According to WC, columbite TiO₂ (remark: doubtful) has an electron effective mass m* of 1.96 m_0. In experiments on TiO2 (anatase, I41/amd), the electron mass is 1 m_e (single crystal).

At the rev-vdW-DF2 level, GeSi3C6 [R3m] (at 1.5 GPa) shows a volume change of -1.220 %.

At the PET-OMat-S (machine-learned potential) level, Pd₂Ni₂SiGe₃ [Pm] ((001) in-plane biaxial strain of +3%, no out-of-plane cell relaxation) shows an elastic strain energy of 22.29 meV per atom and an average in-plane normal stress (+ tensile, − compressive) of 7.463 GPa.

According to PBEsol, Ta5N6 [P63/mcm] (+1% biaxial strain in the (0001) plane) (remark: doubtful) has a DOS within ~0.4 eV of E_F of 0.280 states/eV per atom.

According to LDA, As₂AlB₃N₆ [P3m1] (at 4 gigapascals) has a DOS within ~0.4 eV of E_F of 0.194 states/eV per atom.

At the PBEsol level, CuAlAs2P2 [C2] (-1.5% biaxial strain in the (001) plane, other dimensions held) shows an elastic strain energy of 5.071 meV per atom and an average in-plane normal stress (+ tensile, − compressive) of -2.980 GPa.

According to CHGNet 0.3.0 (machine-learned potential), the indium bismuth nickel oxide InBiNi₂O₆ [R3] (remark: without LO-TO splitting) has an ω_max(Γ) of 458 1/cm.

At the AM05 level, the lanthanum lutetium oxide LaLuO₃ [P3m1] (uniaxial [0001] strain of -1.6%) shows an atomic volume of 14.0 Å^3/atom.

According to PBE, Ti4H5 [P-42m] (+3% biaxial strain in the (001) plane) has an atomic volume of 9.3 Å^3/atom.

According to LDA, the titanium indium nitride Ti₃InN₄ [Pm3̄m] has a DOS within ~0.2 eV of E_F of 0.450 states/eV per atom, a Hill-averaged Young's modulus of 383.6 GPa, a C11 of 488.9 GPa, a C12 of 171.2 GPa and a C44 of 146.2 GPa.

According to PBE, the Fe-Co-Ni compound Fe₄Co₃Ni [Cmmm] (uniaxial [010] strain of +1.5%) has a lattice parameter along the a axis of 5.638 Å, a cell parameter along the b axis of 11.44 Å, a c lattice constant of 2.857 Å, a mass per unit volume of 8.273 g/cm^3, a mean nearest-neighbour distance of 2.460 Å and a min. Ni–1NN distance of 2.477 Å.

According to WC, ZnBi2TiO6 [P4mm] (remark: doubtful: it includes the strain energy of another functional's geometry) has a ΔH_f of -1.81 eV atom⁻¹.

According to LDA, Be2YN2Cl [P-6m2] (-0.8% biaxial strain in the (0001) plane) has a calculated VBM–CBM gap of 0.80 eV.

According to rigid-ion Morse (force field), Ge₃SiO₈ [C2/m] (uniaxial [001] strain of -1.6%) has an atomic volume of 9.1 Å^3/atom.

At the PBE level, the cadmium manganese telluride CdMn₂Te₃ [P3m1] (uniaxial [0001] strain of -1%) shows a magnetic moment per atom of 0.00 μB per atom.

At the r2SCAN+D3(BJ) level, InS [P63/mmc] (started as P63/mmc) shows a calculated minimum direct band gap of 1.185 eV. Experiment gives InS (orthorhombic, Pnnm) a smallest direct gap of 2.58 eV (single crystal, 10 K, optical absorption).

At the PBEsol level, the tantalum niobium antimonide TaNbSb₂ [Imm2] shows an atomic volume of 20.7 Å^3/atom.

At the PBE level, Si3C2Ge [Imm2] (-3% biaxial strain in the (001) plane) shows a DOS within ~0.2 eV of E_F of 0.130 states/eV per atom and an average in-plane normal stress (+ tensile, − compressive) of -6.755 GPa.

At the PBEsol level, the yttrium scandium indium nitride Y₃Sc₃InN₇ [R3m] (ε_biax = -1.5% in the (0001) plane) shows a calculated minimum direct band gap of 0.712 eV.

According to PBEsol, GeSiO4 [Cmmm] (-2.4% uniaxial strain along [001]) has an ε_s of 12.4.

According to SevenNet-l3i5 (machine-learned potential), rhombohedral KNbO3 [R3m] has a ΔH_f of -2.45 eV atom⁻¹. Measurements on KNbO3 (orthorhombic perovskite, Amm2) find a formation enthalpy of -1336 kJ/mol, or -2.769 eV/atom (powder, 298 K, oxide melt solution calorimetry with thermochemical cycle).

According to PBE, Ni₂GeSi [Pmn2₁] ([100] axis strained by +3%, remaining dimensions unchanged) has a mean nearest-neighbour distance of 2.336 Å, a min. Si–1NN distance of 2.292 Å and a maximum first-shell Si–neighbour separation r_max of 2.454 Å.

At the PET-OMAD-S (machine-learned potential) level, the molybdenum telluride Mo₄Te₃ [R3̄m] (ε_biax = -0.8% in the (0001) plane) shows an elastic strain energy of 1.779 meV per atom and an average in-plane normal stress (+ tensile, − compressive) of -1.875 GPa.

According to r2SCAN, HfZrO4 [Pc] has a min. Zr–1NN distance of 2.035 Å and a maximum first-shell Zr–neighbour separation r_max of 2.259 Å.

At the MACE-MPA-0 (machine-learned potential) level, the titanium platinum palladium silicide Ti₂PtPdSi₄ [Pm] (at 10 gigapascals) shows an atomic volume of 13.7 Å^3/atom.

According to PBE, the Mn-Fe-Co compound MnFe₂Co [R3̄m] (uniaxial [112̄0] strain of -1%) (remark: doubtful) has a c lattice constant of 24.48 Å, a mass per unit volume of 8.574 g/cm^3, a mean nearest-neighbour distance of 2.469 Å, a min. Co–1NN distance of 2.469 Å, a maximum first-shell Co–neighbour separation r_max of 2.503 Å and an average lateral strain of 0.255 %.

At the SevenNet-0 (machine-learned potential) level, PbCd₂SeTe₂ [Imm2] (at 2 gigapascals) shows an atomic volume of 35.5 Å^3/atom.

According to PBE+D3(BJ), beta-Mg2P2O7 [C2/m] (-1.6% biaxial strain in the (001) plane) has an electron effective mass m* of 0.46 m_0.

According to PBEsol, the zirconium titanium oxide ZrTiO₄ [Pmma] (ε_biax = -4.5% in the (001) plane) (remark: without LO-TO splitting) has an ω_max(Γ) of 762 1/cm. In experiments on unstrained ZrTiO4 (alloy, Pbcn), the highest zone-centre phonon is 799 cm⁻¹ (Raman spectroscopy).

According to PBEsol, the manganese sulfide MnS [R3̄m] (ε_biax = +2.4% in the (0001) plane) has a lattice parameter along the a axis of 3.665 Å, a c lattice constant of 8.460 Å, a mass per unit volume of 4.404 g/cm^3, a mean nearest-neighbour distance of 2.543 Å, a min. S–1NN distance of 2.543 Å and a maximum first-shell S–neighbour separation r_max of 2.543 Å. In experiments on unstrained MnS (Fm-3m), the density is 3990 kg/m³ (298 K).

According to PBE, a freestanding sheet of scandium vanadium telluride ScVTe₁₀ (+0.8% in-plane biaxial strain) has a magnetic moment per atom of 0.06 μB per atom.

According to non-SCC DFTB (tight binding), w-BN [P63mc] (+1% biaxial strain in the (11-20) plane) has an elastic strain energy of 2.768 meV per atom and an average in-plane normal stress (+ tensile, − compressive) of 6.786 GPa.